Computed values

- TiTaSnS6 [Cm]: r²SCAN+rVV10 density of states N(E) averaged over approximately EF ± 0.2 eV 0.276 states/eV per atom
- TiPt7 [I4/mmm], +0.5% isotropic strain within the (001) plane: BEEF-vdW density of states N(E) averaged over approximately EF ± 0.2 eV 0.963 states/eV per atom, energy relative to the unstrained structure 0.586 meV per atom, average in-plane normal stress (+ tensile, − compressive) 1.283 GPa
- Ti5CoZn4 [P4/mmm]: r²SCAN+rVV10 density of states N(E) averaged over approximately EF ± 0.2 eV 0.617 states/eV per atom
- Ti3Pb [Pm-3m]: BLYP density of states N(E) averaged over approximately EF ± 0.2 eV 1.707 states/eV per atom, average band velocity magnitude at EF 1.712 10⁵ m/s
- Ca5PdCu4 [P4/mmm], keeping the Ca5PdAg4 lattice: HISS density of states N(E) averaged over approximately EF ± 0.2 eV 0.459 states/eV per atom
- CrPt [Pmma], keeping the VPt lattice: hybrid DFT (HSE06) density of states N(E) averaged over approximately EF ± 0.2 eV 0.426 states/eV per atom, average band velocity magnitude at EF 6.396 10⁵ m/s
- SrMg4Ag5 [P4/mmm]: DFT (r2SCAN) (remark: doubtful) density of states N(E) averaged over approximately EF ± 0.2 eV 0.405 states/eV per atom
- L10 FePt [P4/mmm]: SCAN+rVV10 density of states N(E) averaged over approximately EF ± 0.2 eV 0.581 states/eV per atom, average band velocity magnitude at EF 5.662 10⁵ m/s, near-EF spin polarization -50.68 %, largest local spin magnetic moment μ_spin 3.209 μB [measured: ordered moment 2.8 μB (for Fe, by neutron diffraction, on a bulk sample)]
- Mg5Ag3 [Cmmm]: DFT (LDA) density of states N(E) averaged over approximately EF ± 0.2 eV 0.282 states/eV per atom
- Mo2STe3 [Pm]: rev-vdW-DF2 density of states N(E) averaged over approximately EF ± 0.2 eV 0.361 states/eV per atom
- HfZrTaS6, ultrathin sheet, in-plane εxx = εyy = +2.4%: DFT-PBEsol density of states N(E) averaged over approximately EF ± 0.2 eV 0.366 states/eV per atom, energy relative to the unstrained structure 12.32 meV per atom, avg. in-plane σ2D (tension > 0) 2.252 N/m
- Ti6Si2BC [C2/m], +1% isotropic strain within the (001) plane: TM density of states N(E) averaged over approximately EF ± 0.2 eV 0.665 states/eV per atom
- Ag2AuSn4 [R-3m], P = 2.5 GPa: DFT (LDA) density of states N(E) averaged over approximately EF ± 0.2 eV 0.429 states/eV per atom
- Cu2Ge2PBi3 [C2]: WC density of states N(E) averaged over approximately EF ± 0.2 eV 0.248 states/eV per atom
- LaP2 [Fm-3m]: DFT-PBEsol density of states N(E) averaged over approximately EF ± 0.2 eV 0.990 states/eV per atom, average band velocity magnitude at EF 5.525 10⁵ m/s
- Y6Ga2N [Fm-3m]: vdW-DF-cx density of states N(E) averaged over approximately EF ± 0.2 eV 0.658 states/eV per atom